First-principles data

At the rVV10 level, AsBi₃P₂ (space group Cm, no. 8) (remark: doubtful: the cell and its end members may not have kept one structure) shows an energy of mixing ΔE_mix (reference states: AsP₅ and AsBi₅, both in space group Cm) of 52.47 meV/atom.
According to GGA-PBEsol, CaSrCs₂H₆ (space group Fm3̄m, no. 225) has a V/N of 20.3 Å^3/atom.
At the SCAN+rVV10 level, Sb3AlN3P (space group P3m1) shows a heat of formation of 0.36 eV atom⁻¹.
According to GGA-PBEsol, Cr₅Mo (space group C2/m, no. 12) has a compression modulus of 277 GPa.
According to HSE, Al₃Ga₅Sb₇As (space group Pm, no. 6) has a theoretical band-gap energy of 1.06 eV.
At the PET-MAD-S 1.6 (machine-learned potential) level, RuZr₂HfN₄ (space group P6̄m2, no. 187) shows a V/N of 11.3 Å^3/atom.
At the GGA-PBEsol level, MgRh5 (space group R32) (+2.4% biaxial strain in the (0001) plane) (remark: without LO-TO splitting) shows an ω_max(Γ) of 339 cm-1.
According to GGA-PBEsol, MgSrBa₂S₄ (space group P2/m, no. 10) has a transverse wave speed c_T in a polycrystalline solid of 2.601 km s⁻¹ and a θ_D from the mean sound velocity of 288.6 K.
According to r2SCAN+D3(BJ), HfGe₃S₂Se₆ (space group Pm, no. 6) has a V/N of 23.1 Å^3/atom.
At the HSE level, Re₂NbZr (space group P4/mmm, no. 123) (+3.38% shear, axes [100] and [001]) shows a DOS within ~0.2 eV of E_F of 0.480 states/eV per atom, a Fermi velocity averaged over the Fermi surface of 6.172 10⁵ m/s, a strain energy E_s of 5.338 meV/atom and a shear stress component of 3.172 GPa.
According to GGA-PBEsol, Cd2Zn4SOTe4 (space group C2) has a heat of formation of -0.49 eV atom⁻¹.
At the PET-OMAD-S (machine-learned potential) level, Zn₂Cu₄Si₂Se₇S (space group Pm, no. 6) shows a heat of formation of -0.41 eV atom⁻¹.
At the HISS level, ZnPd₂Sc₂ (space group Immm, no. 71) (same cell size and shape as Sc₂Ni₂Zn) shows a DOS within ~0.2 eV of E_F of 0.434 states/eV per atom.
At the GGA-PBEsol level, HZO (space group Pmmn, no. 59) (superlattice with 2/2 periodicity) shows an average lattice thermal conductivity at 300 K of 3.542 W m-1 K-1 and a Tr(κ_L)/3 at 300 K with zero isotopic mass variance of 3.547 W m-1 K-1.
According to r²SCAN, Au₂EuSrP₂ (space group Imm2, no. 44) has a V/N of 22.6 Å^3/atom.
At the r²SCAN level, In₂Cu₄La (space group I4/mmm, no. 139) shows a V/N of 17.8 Å^3/atom.
According to r²SCAN, yttrium oxyorthogermanate (space group Cmc2₁, no. 36) has a mass density of 5.127 g/cc, an average nearest-neighbour interatomic distance of 1.964 Å, an a-axis length of 14.86 Å, a b-axis length of 5.471 Å, a c-axis length of 5.266 Å and an avg. NN distance at the Y site (6 neighbors) of 2.288 Å. In experiments on Y2GeO5 (phase not stated), the density is 4.83 g/cm³.
At the PET-OMat-S+D3(BJ) (machine-learned potential) level, KGaGeSeS3 (space group P1) shows a V/N of 27.2 Å^3/atom.
According to TM, Ge₃C (space group R3̄m, no. 166) (+2.4% biaxial (0001) strain at constant perpendicular cell length) has a DOS within ~0.2 eV of E_F of 0.071 states/eV per atom.
At the GGA-PBEsol level, AlCu₂Ni (space group I4/mmm, no. 139) shows a min. optical phonon freq. at Γ (imag. as negative) of 165.1 cm-1, a basal-plane ρ_e-ph at 300 K of 6.023 μΩ·cm, a phonon-limited resistivity along the c axis at 300 K of 6.452 μΩ·cm, a λ_ep of 0.262 and an electronic mean free path ℓ at 300 K of 12.86 nm.
According to HSE, Y2AlN3 (space group Immm) has a theoretical direct gap E_g,dir of 2.279 eV.
According to HSE, SrBaNCl (space group R3m, no. 160) has a theoretical direct gap E_g,dir of 2.553 eV.
At the MACE-MPA-0 (machine-learned potential) level, AlKSeTe (space group I2₁2₁2₁, no. 24) (under uniaxial strain of +3.6% in the [010] direction, other dimensions fixed) shows a strain energy E_s of 5.870 meV/atom and a uniaxial stress (tension positive) of 1.532 GPa.
At the HSE level, Mo₃FeV₄ (space group Fmmm, no. 69) shows a heat of formation of 0.07 eV atom⁻¹.
According to r²SCAN, AlGa3Te6 (space group P1) (remark: without LO-TO splitting) has an ω_max(Γ) of 342 cm-1.
According to HSE, Zn₄AsPN₆ (space group Cm, no. 8) has a heat of formation of -0.24 eV atom⁻¹.
At the GGA-PBEsol level, La₂O₂ClBr (space group P4mm, no. 99) (remark: without LO-TO splitting) shows an ω_max(Γ) of 455 cm-1.
At the r2SCAN+D3(BJ) level, GaInSc₂O₆ (space group P3̄m1, no. 164) (remark: without LO-TO splitting) shows an ω_max(Γ) of 670 cm-1.
According to HSE, HfTiSSe₃ (space group P3m1, no. 156) has a theoretical direct gap E_g,dir of 0.756 eV.
According to vdW-DF-cx, BaNiSn3 (space group I4mm) (+2% biaxial strain in the (001) plane, other dimensions held) has a theoretical band-gap energy of 0.00 eV.
According to PET-OMat-S+D3(BJ) (machine-learned potential), 3R-WS2 (space group R3m) (at 2 GPa) has an average lattice thermal conductivity at 300 K of 126.7 W m-1 K-1, a κ_L perpendicular to c at 300 K of 187.6 W m-1 K-1, a c-axis component of the lattice thermal conductivity tensor at 300 K of 5.058 W m-1 K-1 and a Tr(κ_L)/3 at 300 K with zero isotopic mass variance of 177.2 W m-1 K-1. As measured, WS2 (P63/mmc) at ambient pressure has a thermal conductivity of 53 W/(m K) (bilayer), a thermal conductivity of 124 W/(m K) (in the basal plane, 295 K) and a thermal conductivity of 1.7 W/(m K) (along c, 295 K).
At the PBEsol+D3 level, GaAl2Sb3 (space group I-4m2) (at 1 GPa) shows a V/N of 28.4 Å^3/atom.